Crystal, Symmetry, Case, Method, Result, experimental value
La2ZnBi4, P-4m2, -, r2SCAN+rVV10, atomic volume 30.5 Å3/atom, -
Ge₂Te₃, "C2, #5", -, HSE06+D3, magnetization M 0.00 Bohr magnetons per atom, -
Nd₅Sb₃, "P6₃/mcm, #193", -, r2SCAN+rVV10, shear modulus μ 36 GPa; Young's modulus 92 GPa, -
stannite ZnCu₂SiS₄, -, -, r2SCANh, atomic volume 17.9 Å3/atom, "ZnCu2SiS4 (Pmn21): volume 18.26 Å³/atom (296 K, diffraction)"
YKSiS₄, "P2₁, #4", -, r2SCAN meta-GGA, magnetization M 0.00 Bohr magnetons per atom, -
NiSc₂As, "Amm2, #38", -, r2SCAN meta-GGA, mass per unit volume 5.26 g/cc; energy relative to competing phases 36 meV atom⁻¹; atomization energy per atom 4.89 eV/atom; Fermi-level density of states 0.44 per eV per atom, -
FeB-type HfB, "Pnma, #62", (102)-oriented surface, GGA-PBEsol, WF 4.12 eV, -
Y4NiS3, R-3m, "(01-18) surface, no spin", DFT-LDA, WF 3.11 eV, -